Calculated properties

rutile-type manganese difluoride / r2SCAN+U, Reuss's bound at 300 K / bulk modulus 92 GPa; vs expt.: bulk modulus = 88.47 GPa (rutile, 300 K, isothermal, Hill average of single-crystal constants, pulse ultrasonic)
orthorhombic tin(II) selenide [Pnma] / r2SCAN+rVV10 / bulk modulus 31 GPa; vs expt.: bulk modulus = 39.8 GPa (GeS-type orthorhombic (Phase I), powder, 300 K, EOS fit to synchrotron XRD P-V data)
Li$_2$O (lithia) [Fm$\bar{3}$m], geometry optimized with r2SCAN / mTASK / calculated band gap 8.17 eV; vs expt.: optical gap = 6.6 eV (optical absorption)
vanadium aluminum carbide MAX phase / PBE0 / lattice constant a 2.869 Å / lattice constant c 13.012 Å; vs expt.: a = 2.914, c = 13.19 Å (211 MAX phase)
CaTaO$_2$N (calcium tantalum oxynitride) [Pmc2$_1$], geometry optimized with r2SCAN / an optimally tuned hybrid with spin-orbit coupling / calculated band gap 2.80 eV; vs expt.: CaTaO2N (orthorhombic perovskite, Pnma): band gap = 2.4 eV (powder, diffuse reflectance)
pyrite-type silicon diphosphide / r2SCAN+rVV10 / lattice constant a 5.715 Å; vs expt.: a = 5.705 Å (pyrite)
cubic zirconium oxide [Fm$\bar{3}$m] / HSE06+D3 / calculated least direct gap 5.50 eV; vs expt.: ZrO2 (monoclinic, P21/c): smallest direct gap = 5.3 eV (electron energy loss spectroscopy)
phenacite-type dilithium molybdate / r2SCAN+D3 / electronic permittivity 2.81
CsSbSe$_2$ [P2$_1$/c] / HSEsol / calculated band gap 1.93 eV
jamesonite FePb$_4$Sb$_6$S$_{14}$ / r2SCAN0 / lattice constant a 4.149 Å / lattice constant b 19.352 Å / lattice constant c 15.628 Å / cell angle β 92.25 degrees
AlV4S8 [F-43m] / DFT (PBEsol) / lattice constant a 9.511 Å; vs expt.: a = 9.656 Å (X-ray powder diffraction)
orthorhombic chromium monoboride / r2SCAN meta-GGA / lattice constant a 2.905 Å / lattice constant b 7.815 Å / lattice constant c 2.912 Å; vs expt.: a = 2.967, b = 7.853, c = 2.927 Å (polycrystal, X-ray diffraction, on the paper's own axes)
Rh2VSn [I4/mmm] / PBE0 / volume 15.2 Å³ per atom; vs expt.: volume = 15.04 Å³/atom (diffraction)
half-Heusler hafnium nickel tin [F$\bar{4}$3m] / HSE06 hybrid DFT / bulk modulus 138 GPa
bixbyite indium sesquioxide / rVV10 / isotropic shear modulus 55.5 GPa / isotropic Young's modulus 148 GPa / isotropic Poisson's ratio 0.329 / elastic constant C11 218 GPa / elastic constant C12 107 GPa / elastic constant C13 107 GPa; vs expt.: In2O3 (phase not stated): Young's modulus = 160.03 GPa (film, 298 K, crystallised by plasma bombardment at -800 V bias, on glass, 30 nm indentation depth, nanoindentation)
YAG (yttrium aluminum garnet) [Ia$\bar{3}$d] / vdW-DF3-opt2 / bulk modulus 179 GPa; vs expt.: bulk modulus = 178.2 GPa (ceramic)
corundum-type vanadium trioxide / optB86b-vdW / formation energy -2.47 eV per atom; vs expt.: formation enthalpy = -296 kcal/mol, or -2.57 eV/atom (298 K)
EuKPSe$_4$ [P2$_1$/m] / DFT (PBE) / volume 30.6 Å³ per atom; vs expt.: volume = 29.30 Å³/atom (173 K, diffraction)
Be (beryllium) [P6$_3$/mmc] / DFT (PBEsol) / bulk modulus 125 GPa; vs expt.: bulk modulus = 120.4 GPa (300 K)
elpasolite cesium silver bismuth chloride / vdW-DF-cx / lattice constant a 10.719 Å; vs expt.: a = 10.793 Å (cubic double perovskite, single crystal, 298 K, single-crystal X-ray diffraction)
alpha-manganese molybdate / BEEF-vdW / volume 14.9 Å³ per atom; vs expt.: volume = 14.23 Å³/atom (diffraction)
BiTeI (bismuth telluride iodide) [P3m1], using the r2SCAN-rVV10 relaxed structure / G0W0@r2SCAN / calculated band gap 1.85 eV; vs expt.: band gap = 0.36 eV (trigonal polar layered, optical spectroscopy)
orthorhombic neodymium orthoferrite / AM05 / lattice constant a 5.627 Å / lattice constant b 7.690 Å / lattice constant c 5.386 Å; vs expt.: a = 5.578, b = 7.764, c = 5.455 Å (295 K, powder XRD, on the paper's own axes)
GdScO$_3$ (gadolinium scandate) [Pnma] / BEEF-vdW (remark: in its own antiferromagnetic order) / magnetic moment 0.00 μB per atom